Calculated properties

formula  symmetry  system  functional  result  experiment
LiAuI₄  P2₁/c  +1% (001) biaxial strain  PBE+D3(BJ)  lattice constant a 7.127 Å; lattice constant b 4.305 Å; lattice constant c 14.22 Å; density 6.100 g/cm³; mean distance to the nearest neighbour 2.720 Å; shortest distance from Au to its first shell of neighbours 2.666 Å  LiAuI4 (P21/c): a = 7.1, b = 4.339 Å (diffraction, on the paper's own axes)
Ge₄SSe₃  Pm  uniaxial strain ∥ [001]: -1%  rev-vdW-DF2  lattice constant a 4.390 Å; lattice constant b 3.836 Å; lattice constant c 10.77 Å; density 5.122 g/cm³; mean distance to the nearest neighbour 2.541 Å; shortest distance from Se to its first shell of neighbours 2.584 Å  -